Calculated properties

[HSE06@PBE] antifluorite Li2Se(1 1 0) surface [No. 225], 8.5 Å thick film: calculated band gap = 3.98 eV
[r2SCAN+D3(BJ)] Bi4Sb4S6TeSe5 [Pm]: calculated band gap = 0.35 eV
[PBEsol] Hf3CN2 [No. 164]: calculated band gap = 0.00 eV
[LDA] In6Al4As8SbP [No. 1]: calculated band gap = 0.29 eV
[HSE06@PBE] HfSiO4 [Pmn21], (100) surface, 7.5 Å film: calculated band gap = 5.16 eV; vs experiment: bulk HfSiO4 (amorphous): band gap 6.0 eV
[PBE0@PBE] In4N3Br3 [No. 8]: calculated band gap = 0.72 eV
[PBEsol] IrNi2Cu2Al5 [Cm]: calculated band gap = 0.00 eV
[r2SCAN] SnPtS4 [C2/m], sheet, 2 layers: calculated band gap = 1.25 eV
[LDA] RuWN2(11-20) surface [No. 156], 7.1 Å thick film: calculated band gap = 0.00 eV
[r2SCAN] YMn6Sn3SiGe2 [P-6m2]: calculated band gap = 0.00 eV
[PBEsol] InGaPSb(11-20) surface [No. 156], 4.2 Å thick film: calculated band gap = 1.58 eV
[HSE06] CuInTe2 [No. 115], atomically thin sheet, 5L: calculated band gap = 0.89 eV; vs experiment: bulk CuInTe2 (I-42d): band gap 0.98 eV